## NaScI4, sheet
DFT (PBE) results
CBM depth below vacuum: 4.57 eV

## tetragonal Sr₂HfSnO₆ (space group P4/m), (001)-plane biaxial strain: -1%
DFT-LDA results
energy difference ΔE with respect to the unstrained lattice: 2.619 meV per atom
mean biaxial stress (tension positive): -3.285 GPa

## 2H-Au, (11-20)-plane biaxial strain: -1.6%
DFT (PBE) results
density of states within about 0.2 eV of the Fermi energy: 0.317 states/eV per atom
Fermi velocity averaged over the Fermi surface: 12.09 10⁵ m/s
mean biaxial stress (tension positive): -1.449 GPa

## gamma-Si₃N₄ (space group Fd-3m)
DFT (PBEsol) results
formation energy from the elements: -1.14 eV/atom
experiment: formation enthalpy -776 kJ/mol, or -1.149 eV/atom (powder, oxide melt drop solution calorimetry)

## L12 PaIr₃, (001)-plane biaxial strain: +2.4%
DFT (PBEsol) results
V/N: 16.9 Å³/atom
experiment: unstrained PaIr3 (Pm-3m): volume 16.57 Å³/atom (diffraction)

## cuprite Cu₂O, at a pressure of 4 GPa
PBE+U results
theoretical minimum direct energy gap: 0.769 eV
experiment: Cu2O (Pn-3m) at ambient pressure: band gap 2.0 eV (0 K)

## cubic AlN (space group F-43m)
PW91 results
V/N: 10.7 Å³/atom
experiment: AlN (P63mc): volume 10.43 Å³/atom (diffraction)

## monoclinic ordered Sn₀.₅Ge₀.₅Te (space group Cm), [001], [010] shear strain component = +3.6%
DFT (PBEsol) results
average nearest-neighbour interatomic distance: 2.918 angstrom
minimum distance from Sn to its nearest neighbors: 3.028 angstrom

## WZrS4, sheet
vdW-DF-cx results
density of states within about 0.2 eV of the Fermi energy: 0.572 states/eV per atom

## hexagonal MnFeP (space group P-62m)
SCAN results
density of states within about 0.2 eV of the Fermi energy: 0.290 states/eV per atom
spin polarisation near the Fermi level: 11.57 %
largest atomic spin magnetic moment: 3.248 Bohr magnetons
experiment: MnFeP (Pnma): ordered moment 2.6 μB (for Mn)

## cinnabar-type CdTe (space group P3121), -0.75% biaxial strain in the (0001) plane
PBE+D3(BJ) results
theoretical minimum direct energy gap: 0.766 eV
experiment: unstrained CdTe (F-43m): band gap 1.45 eV (298 K)

## Nb3InN4 (space group Pm-3m)
DFT (PBEsol) results
theoretical density: 8.447 g/cm³
average nearest-neighbour interatomic distance: 2.227 angstrom
lattice parameter a: 4.454 angstrom
⟨dNN⟩ (Nb site, 6-fold coordination): 2.227 angstrom

## monoclinic ordered Sc₀.₇₅Al₀.₂₅N (space group Pm)
DFT (PBEsol) results
polycrystalline transverse sound velocity: 4.297 km s⁻¹
θD from elastic constants: 619.6 K

## rhombohedral Bi₄Se₃ (space group R-3m)
DFT (PBEsol) results
lattice parameter a: 4.263 angstrom
lattice parameter c: 39.50 angstrom
theoretical density: 8.597 g/cm³
average nearest-neighbour interatomic distance: 2.954 angstrom
experiment: a = 4.27, c = 39.9 Å (single crystal)

## rhombohedral Tl₃AsO₃ (space group R3m)
SevenNet-l3i5 (machine-learned potential) results
remark: doubtful: the cell is unstable against strain in DFT
K0: 14 GPa

## CuAu-I ordered In₀.₅Ga₀.₅As (space group P-4m2), uniaxially strained by -1.5% along [110]
PBE+D3(BJ) results
energy difference ΔE with respect to the unstrained lattice: 0.937 meV per atom
uniaxial stress σ (positive in tension): -0.791 GPa

## hexagonal SrAlGa (space group P-6m2)
PET-OMat-S (machine-learned potential) results
remark: without LO-TO splitting
highest-frequency Γ mode without LO–TO splitting: 285 cm^-1

## monoclinic La₂TaAsO₈ (space group Cm)
HSE06@PBE results
theoretical minimum direct energy gap: 4.623 eV

## orthorhombic MnFe₄Co₂ (space group Fmm2), (001)-plane biaxial strain: +0.8%
MEAM (force field) results
V/N: 11.7 Å³/atom

## trigonal HfMo₅CN₅ (space group P3m1), -4.5% biaxial (11-20) strain at constant perpendicular cell length
r2SCAN meta-GGA results
average nearest-neighbour interatomic distance: 2.114 angstrom
minimum distance from C to its nearest neighbors: 2.105 angstrom
longest C bond length in the first coordination shell: 2.132 angstrom

## ZrTiSi2 (space group Pmmm)
PW91 results
remark: doubtful: it includes the strain energy of another functional's geometry
formation energy from the elements: -0.50 eV/atom

## tetragonal LaTi₂TaO₈ (space group I-4m2)
DFT (PBE) results
remark: without LO-TO splitting
highest-frequency Γ mode without LO–TO splitting: 838 cm^-1

## BaSrSnZrO6 (space group Pmmm)
DFT (PBEsol) results
theoretical electronic band gap: 3.57 eV

## NaSn3 (space group Pm-3m)
DFT (PBEsol) results
polycrystalline shear modulus in the Voigt-Reuss-Hill approximation: 12.89 GPa
VRH-averaged elastic modulus E: 35.25 GPa
single-crystal elastic constant C11: 57.31 GPa
single-crystal elastic constant C12: 37.73 GPa
single-crystal elastic constant C44: 15.50 GPa
ν_VRH: 0.367

## orthorhombic Fe₃CoNi (space group Fmm2)
PET-OMat-S (machine-learned potential) results
K0: 170 GPa

## Si₃C₅, nanosheet, in-plane strain: -1.6%, biaxial
r2SCAN meta-GGA results
remark: doubtful
CBM depth below vacuum: 4.22 eV

## tetragonal Bi₄Sb (space group I4/mmm)
PBE+D3 results
V/N: 30.5 Å³/atom

## monoclinic PdMnTe₂Se₂ (space group P2/m)
DFT (PBEsol) results
⟨dNN⟩ (Mn site, 6-fold coordination): 2.499 angstrom

## orthorhombic Sr₂FeGaO₅ (space group Fmmm)
PBE+U results
V/N: 14.1 Å³/atom

## rhombohedral ordered Sn₀.₂Si₀.₈C (space group R3m), (11-20)-plane biaxial strain: +3.6%
PET-OMAD-S+D3(BJ) (machine-learned potential) results
V/N: 11.9 Å³/atom

## tetragonal ZrNbN₂ (space group P4/mmm), uniaxially strained by +1% along [001]
LAK results
density of states within about 0.2 eV of the Fermi energy: 0.428 states/eV per atom

## zinc-blende CdS
r2SCAN meta-GGA results
V/N: 25.5 Å³/atom
experiment: volume 24.81 Å³/atom (diffraction)